r²SCAN+U gives Na4NiRuO6 [C2] a volume of 10.8 Å³ per atom.
DFT (r2SCAN) gives Al1 Ca1 Sr1 Zn1 [No. 216] a volume of 27.8 Å³ per atom.
DFT (r2SCAN) gives C3 K1 N5 O4 [No. 14] a volume of 13.0 Å³ per atom. When it is measured, the volume is 12.64 Å³/atom (170 K, diffraction).
r²SCAN+rVV10 predicts that Ba2GeSe4 [Ama2] has a volume of 32.0 Å³ per atom. As measured, Ba2GeSe4 (P21/m) has a volume of 30.72 Å³/atom (diffraction).
DFT (r2SCAN) gives Co3 Y5 [No. 140] a volume of 23.1 Å³ per atom.
r²SCAN+rVV10 gives C10H14N8O4S2 [P21/c] a volume of 9.6 Å³ per atom.
DFT (r2SCAN) gives Hf1 Sn1 Ta1 [No. 129] a volume of 20.7 Å³ per atom.
r²SCAN+U gives NaBaFeCmO₆ [No. 216] a volume of 13.4 Å³ per atom.